First-principles data

Task: estimate the GW (G0W0@PBE) result for half-Heusler HfPdSn (space group F-43m).
Answer: calculated smallest direct gap 1.863 eV

Task: estimate the DFT-PBE result for Mg2ZnS3 (space group Immm).
Answer: ε(0) 41

Task: estimate the DFT-HSE06 result for ZrVF6 (space group I4/mmm).
Answer: net magnetic moment μ 0.0 Bohr magnetons per atom

Q: What does DFT-PBE give for Hg2O (space group Pn-3m)?
A: The calculated density is 9.369 g/cc, the nearest-neighbor distance averaged over all atoms is 2.290 Å, the a-axis lattice constant is 5.288 Å and the average of the 2 shortest interatomic distances from the Hg site is 2.290 Å.

Q: What does r2SCAN0 give for MgSnTa2O8 (space group Amm2) (+1% biaxial strain in the (010) plane, other dimensions held)?
A: The calculated smallest direct gap is 4.946 eV.

Experiment gives CuZn (Pm-3m) a formation enthalpy of -23 kJ/mol.
Task: estimate the PBE+D3(BJ) result for CuZn (space group R-3m) (remark: doubtful: it includes the strain energy of another functional's geometry).
Answer: formation energy from the elements -0.1 eV/atom

Task: estimate the DFT-PBE result for LiMg (space group P-6m2).
Answer: lowest optical-branch frequency at the BZ center (negative for an imaginary mode) 150.1 cm⁻¹

Q: What does optB86b-vdW give for zirconium(IV) silicate (space group P2_1) (remark: doubtful)?
A: The m_h* (harmonic average over directions) is 3.247 m_0.

Task: estimate the PET-OMAD-S (machine-learned potential) result for Ca2CdCuS4 (space group P4/mmm).
Answer: lowest optical-branch frequency at the BZ center (negative for an imaginary mode) -108.3 cm⁻¹

Q: What does DFT-PBE give for orthorhombic ferrous disulfide?
A: The calculated band-gap energy is 0.9 eV.

Q: What does DFT-PBE give for In2AlPSb2 (space group Cm) (-0.8% biaxial strain in the (001) plane)?
A: The longest P bond length in the first coordination shell is 2.649 Å and the relative change in the (001) interplanar spacing is 0.716 %.

Q: What does DFT-PBE give for Ce2ZrO6 (space group Immm) (+1% biaxial strain in the (100) plane)?
A: The longest Ce bond length in the first coordination shell is 2.396 Å and the relative change in the (100) interplanar spacing is -0.942 %.

Task: estimate the DFT-PBEsol result for InGa2B2N5 (space group I-4m2).
Answer: calculated density 6.010 g/cc, nearest-neighbor distance averaged over all atoms 1.782 Å, a-axis lattice constant 2.925 Å, length of lattice vector c 22.34 Å and average distance from the N site to its first coordination shell 1.789 Å

Q: What does r2SCAN+D3(BJ) give for BiGaSb2Te6 (space group R3m)?
A: The formation energy from the elements is -0.2 eV/atom.

Q: What does DFT-PBEsol give for monoclinic rubidium tantalate (remark: doubtful)?
A: The average electron effective mass is 2.80 m_0.

In the lab, SrTe (Fm-3m) shows a smallest direct gap of 3.6 eV (optical spectroscopy).
Task: estimate the GW (G0W0@PBE) result for B1 strontium monotelluride.
Answer: calculated band-gap energy 2.9 eV

Q: What does SevenNet-0 (machine-learned potential) give for 2H-AuAlO2 (-1% biaxial strain in the (0001) plane)?
A: The total energy per atom referenced to zero strain is 2.051 meV/atom and the mean in-plane stress σ_∥ (positive = tensile) is -2.887 GPa.

Q: What does DFT-PBE give for HfTiN2 (space group Pmmn) (at 1.5 GPa)?
A: The a-axis lattice constant is 3.056 Å, the unit cell dimension b is 5.293 Å, the length of lattice vector c is 5.257 Å, the calculated density is 9.934 g/cc, the nearest-neighbor distance averaged over all atoms is 2.180 Å and the minimum first-shell coordination distance d_min of Hf is 2.223 Å.

Q: What does DFT-PBEsol give for Ag3NbS4 (space group P-43m) (remark: without LO-TO splitting)?
A: The highest optical phonon frequency at Γ is 388 cm⁻¹.

Task: estimate the DFT-PBE result for In3Ga2AlN6 (space group Cm).
Answer: calculated band-gap energy 0.6 eV

Q: What does PET-MAD-S 1.6 (machine-learned potential) give for KCaCO3F (space group P-6m2) (+2% biaxial strain in the (0001) plane)?
A: The total energy per atom referenced to zero strain is 4.465 meV/atom and the mean in-plane stress σ_∥ (positive = tensile) is 2.418 GPa.

Task: estimate the MACE-MPA-0 (machine-learned potential) result for D022 VNi3.
Answer: formation energy from the elements -0.2 eV/atom

Task: estimate the r2SCAN+D3(BJ) result for Al4Se3S (space group P3m1) (+0.8% biaxial strain in the (0001) plane).
Answer: calculated smallest direct gap 2.620 eV

Task: estimate the PET-MAD-S 1.6 (machine-learned potential) result for In4GaAlAs6 (space group Cm).
Answer: cell volume per atom 26 Å3/atom